Computed values

r2SCAN+U gives trigonal NaCoTaO4 (P3) a largest atomic magnetic moment of 2.43 μ_B, a magnetization of 0.00 T and an energy change from FM to the most stable non-FM ordering of -63 meV per magnetic atom.

r2SCAN+rVV10 gives triclinic Na12Mg2W3O17 (P-1) a density ρ of 5.01 g cm⁻³, a decomposition energy ΔEd (compound minus competing phases) of 41 meV/atom and a cohesive energy of 4.93 eV atom⁻¹.

Experiment gives CsGeI3 (R3m) a band gap of 1.63 eV. HSE predicts that CsGeI3 (R3m) has a theoretical direct gap Eg^dir of 1.41 eV.

HSE predicts that rhombohedral Mg2Zn2NiO5 (R-3m) has a theoretical direct gap Eg^dir of 3.77 eV, a density ρ of 5.60 g cm⁻³ and a decomposition energy ΔEd (compound minus competing phases) of 67 meV/atom.

r²SCAN gives orthorhombic CoAgSnGe2 (Pmmn) a mean atomic volume of 17.8 Å3/atom.

r²SCAN predicts that Nb2VN3 (P-6m2) has a net spin moment of 0.00 μB/atom.

r2SCAN+U predicts that orthorhombic NiRuTaO6 (Pmn2_1) has a largest atomic magnetic moment of 1.69 μ_B and a magnetization of 0.00 T.

r²SCAN gives orthorhombic Mn3Zn2Ge5 (Cmcm) (remark: the magnetic order is undecided) a largest atomic magnetic moment of 3.76 μ_B, a magnetization of 0.00 T, an absolute value of the spin polarization at EF of 0.00 % and an energy change from FM to the most stable non-FM ordering of -71 meV per magnetic atom.

r2SCAN+rVV10 predicts that orthorhombic Cu2Hg2SnSe5 (C222_1) has a net spin moment of 0.00 μB/atom.

r²SCAN predicts that orthorhombic Hf7Co6Cu2Sb8 (Imm2) has a mean atomic volume of 19.1 Å3/atom.

GGA-PBEsol gives hexagonal Sc2Nb3VN6 (P6_3/mcm) a net spin moment of 0.17 μB/atom.

r²SCAN predicts that tetragonal TaV2C2 (I4/mmm) has a density ρ of 9.32 g cm⁻³, a decomposition energy ΔEd (compound minus competing phases) of 136 meV/atom, a cohesive energy of 7.03 eV atom⁻¹ and a N(EF) of 0.61 per eV per atom.

r2SCAN+rVV10 predicts that orthorhombic Hf3P4 (Cmmm) has a mean atomic volume of 19.9 Å3/atom.

r²SCAN gives the cubic Rh2CoGa (1 1 1) surface (Fm-3m) a γ_surf of 2.20 J m⁻².

G0W0@r2SCAN gives rhombohedral SrSiF6 (R-3) a theoretical smallest vertical QP gap minus fundamental QP gap (G₀W₀ without e–h interaction) of 0.21 eV.

r²SCAN gives orthorhombic Sc2ZnAl3 (Fmmm) a density ρ of 3.64 g cm⁻³, a decomposition energy ΔEd (compound minus competing phases) of 16 meV/atom, a cohesive energy of 3.88 eV atom⁻¹ and a N(EF) of 0.43 per eV per atom.